DFT results

ordered Sn0.75Ge0.25S0.5Se1.5 in Pm by rVV10 -> enthalpy of formation -0.28 eV/atom
Cd1 Cu2 Ge1 S2 Te2 in Fmm2 by HSE06 -> calculated E_gap 0.84 eV
SrRuO3 (monostrontium ruthenate) in I4/mcm, (110) in-plane biaxial strain of -0.5% by LDA -> magnetic moment per atom 0.26 μ_B/atom [observed: unstrained SrRuO3 (GdFeO3-type orthorhombic perovskite, Pnma): saturation moment per atom = 0.32 μB (approximate)]
Ga4 In1 N3 Sb2 in R3m by r2SCAN -> wavenumber of the lowest-lying optical phonon at the Brillouin zone centre (negative if imaginary) -25.82 cm^-1
ordered Cd0.5Hg0.5Se0.25S0.5Te0.25 in Pm, [010] axis strained uniaxially by -1% by r2SCAN (remark: without LO-TO splitting) -> top zone-centre optical mode 260 cm^-1
ordered Mg0.5Hg0.5S in P3m1, [1-100] axis strained uniaxially by +1.5% by r²SCAN+D3(BJ) -> calculated lowest direct band-gap energy E_dir 0.928 eV
C3 Hf2 Ta1 in I4/mmm by r2SCAN -> resistivity ρ at 300 K 16.5 micro-ohm cm
WC-type NbN in P-6m2 by PBEsol -> cell parameter a 2.935 Å, unit-cell edge length c 2.857 Å, ρ 8.331 g/cm^3, mean nearest-neighbour distance 2.216 Å, distance from nitrogen to the closest atom in its first coordination shell 2.216 Å, maximum first-shell N–neighbour separation r_max 2.216 Å [observed: a = 2.94, c = 2.79 Å (diffraction); NbN (phase not stated): density = 8 g/cm³]
MgSO4 (anhydrous magnesium sulfate) in I-4, [001] axis strained uniaxially by +1% by PBEsol -> E_strain 0.038 meV per atom, uniaxial stress (tension positive) 0.162 GPa
Ag1 O2 Pd1 in Pmmm, (001) in-plane biaxial strain of -2% by r2SCAN -> wavenumber of the lowest-lying optical phonon at the Brillouin zone centre (negative if imaginary) 109.2 cm^-1
Lu3 Sb2 Te2 Y1 in Cm by PBEsol -> V/N 27.2 Å3/atom
ordered PbGe0.5Si3.5 in R3m by PET-OMAD-S (machine-learned potential) -> C44 24.56 GPa, νH 0.301, longitudinal wave velocity of the polycrystalline aggregate 4.665 km/s, isotropic aggregate VS 2.491 km/s, Debye temperature ΘD from the average sound velocity 288.4 K
Be3 Se4 Zn1 in P-43m, at 4 gigapascals by PBEsol -> calculated lowest direct band-gap energy E_dir 2.459 eV
ordered Sn0.1Ge0.3Si0.6 in R3m by r2SCAN (remark: doubtful: the gap is so narrow that the bands may be inverted) -> effective mass of electrons 0.28 mₑ
Bi1 Sb1 Se2 Te1 in Cm by r²SCAN+D3(BJ) (remark: without LO-TO splitting) -> top zone-centre optical mode 186 cm^-1 [observed: Bi1 Sb1 Se2 Te1 (alloy, R-3m): highest zone-centre phonon = 186.6 cm⁻¹ (5 K, Raman)]
Ca1 Cd1 Si1 in F-43m, lattice parameters set to CaMgSi values by HSE06 -> calculated lowest direct band-gap energy E_dir 1.174 eV
Ir1 Zr2 in I4/mcm, shear strain of +1.5% between the [100] and [001] directions by r2SCAN -> calculated E_gap 0.00 eV [observed: unstrained Ir1 Zr2 (I4/mcm): band gap = 0 eV (a metal, no gap)]
Bi1 Cs2 N2 Sb1 in Cm by r2SCAN -> electronic DOS in a window of about ±0.4 eV centered on the Fermi energy 0.615 states/eV per atom, Γ-point frequency of the computational cell's topmost phonon branch 2041 cm^-1, alloy formation enthalpy from the C2/m parent compounds CsBiN and CsSbN -3.011 meV per atom
Ge1 Ti1 Y1 in P4/nmm by PBEsol+DMFT -> calculated E_gap 0.00 eV
Au1 Co1 O1 Sr2 in P4/mmm by r2SCAN -> wavenumber of the lowest-lying optical phonon at the Brillouin zone centre (negative if imaginary) 53.01 cm^-1
La1 P1 Rh1 in P63/mmc by TM (remark: doubtful: the average over energy may be far from the value at the Fermi level itself, and can even change the other way) -> electronic DOS in a window of about ±0.2 eV centered on the Fermi energy 0.874 states/eV per atom
Al2 Ca2 Se5 in P-3m1 by PET-MAD-S 1.6+D3(BJ) (machine-learned potential) -> enthalpy of formation -1.55 eV/atom
Bi2Te3-type indium sesquitelluride, [11-20] axis strained uniaxially by +1.5% by r²SCAN+D3(BJ) -> wavenumber of the lowest-lying optical phonon at the Brillouin zone centre (negative if imaginary) -44.18 cm^-1
Al1 Ga2 Ti1 in I4/mmm by TM -> electronic DOS in a window of about ±0.2 eV centered on the Fermi energy 0.395 states/eV per atom, avg. Fermi velocity vF 5.023 10⁵ m/s